First-principles data

monoclinic TaW3N4 [C2], neutral C at an interstitial site, vs. pure elements, 24 atoms/cell; LAK (remark: doubtful: it includes the strain energy of another functional's geometry); formation energy E_f: 3.75 eV
monoclinic Li2CaGeSO3 [Cm]; HSE06@PBE; theoretical maximum gap around the Fermi energy: 5.016 eV; theoretical occupied-unoccupied gap: 5.016 eV
cubic Ta3Ni2Si [Fd-3m], neutral antisite Ta on the Ni sublattice, 24-atom simulation cell; r2SCAN meta-GGA; DOS within ~0.4 eV of EF: 0.798 states/eV per atom
tetragonal Ba2NbTiO6 [P4/mmm], neutral Ba vacancy, vs. pure elements, 30 atoms/cell; vdW-DF-cx (remark: doubtful: it includes the strain energy of another functional's geometry); formation energy E_f: 5.01 eV
hexagonal CaFeOS [P63mc], neutral S vacancy, 32-atom simulation cell; DFT (PBEsol) (remark: not the ground state); DOS within ~0.4 eV of EF: 0.508 states/eV per atom; degree of spin polarisation around EF: -77.48 %; net μ_spin per cell: 31.87 μB; maximum spin magnetic moment on a single atom: 3.055 μB
GeI2 [R-3m]; DFT-LDA; c44: 6.00 GPa; Poisson's ratio (Hill): 0.282
layered cesium antimony iodide; PET-OMat-S (machine-learned potential); V/N: 49.6 A^3/atom [lab value: volume 46.04 Å³/atom (diffraction)]
orthorhombic Sn3GeO8 [Immm], neutral O vacancy (site 3 of 3), vs. pure elements, 24 atoms/cell; DFT (PBE) (remark: doubtful: it includes the strain energy of another functional's geometry); formation energy E_f: 3.71 eV
monoclinic InGaP2 [Cm]; PET-MAD-S 1.6 (machine-learned potential); bulk modulus B: 71 GPa
(0001)-oriented trigonal Ni9Al2Ge surface [P-3m1], thickness t = 18.3 Å; DFT (PBEsol); mean nearest-neighbour distance: 2.463 angstrom; height difference between the highest and lowest nuclei in the film: 16.41 angstrom; minimum interatomic distance: 2.445 angstrom
rhombohedral PbCdTe2 [R-3m], neutral antisite Pb on the Te sublattice, 28-atom simulation cell; DFT-LDA; mean outward NN displacement Δr around the defect: 0.001 angstrom; max. displacement of host atoms: 0.118 angstrom
(0 0 1)-oriented cubic sodium thioantimonate surface, thickness t = 7.1 Å; DFT-LDA; EA: 4.20 eV
(1 0 0)-oriented tetragonal Cd2HgTe3 surface [I-4m2], thickness t = 7.1 Å; DFT (PBE); theoretical minimum vertical band gap: 1.121 eV
monoclinic BiSbTe3 [P21/m], free-standing 2D crystal, number of layers: 2; PBE+D3(BJ); theoretical minimum vertical band gap: 0.506 eV
rhombohedral GaAlP2 [R3m]; DFT (PBEsol); lattice constant a: 3.857 angstrom; c: 18.90 angstrom
trigonal NiCuAl3 [P3m1]; SevenNet-l3i5 (machine-learned potential); modulus of rigidity (Hill average): 47.57 GPa; isotropic Young's modulus in the Voigt–Reuss–Hill (VRH) scheme: 126.8 GPa; c11: 191.5 GPa; c12: 101.0 GPa; c13: 80.18 GPa; c33: 232.3 GPa
cubic BaSrSbVO6 [F-43m]; r2SCAN meta-GGA; maximum spin magnetic moment on a single atom: 1.856 μB
HfNi2Si2 [I4/mmm], (100) surface, 5.6 Å film; DFT (PBEsol); mean nearest-neighbour distance: 2.327 angstrom; height difference between the highest and lowest nuclei in the film: 4.173 angstrom; minimum interatomic distance: 2.179 angstrom
trigonal carbon dioxide (CO2) [P3121], (0001) surface, thickness t = 7.7 Å; r2SCAN meta-GGA (remark: doubtful: it includes the strain energy of another functional's geometry); surface formation energy: -0.80 J/m²
PdAuSn8 [C222]; DFT (PBEsol); bulk modulus B: 65 GPa
rhombohedral Ge7Si [R3], neutral Si vacancy, 32-atom simulation cell; DFT-LDA; mean outward NN displacement Δr around the defect: -0.382 angstrom; max. displacement of host atoms: 1.122 angstrom
rhombohedral ScSbSe2Te [R3m]; GLLB-SC; average electron effective mass: 0.41 mₑ
SnCuO2 [P4mm], sheet, 1 layer; PBE+U (remark: doubtful); DOS within ~0.2 eV of EF: 0.230 states/eV per atom
orthorhombic BaCuF4 [Cmc21], neutral Ba vacancy, vs. pure elements, 24 atoms/cell; SevenNet-0 (machine-learned potential); formation energy E_f: 9.60 eV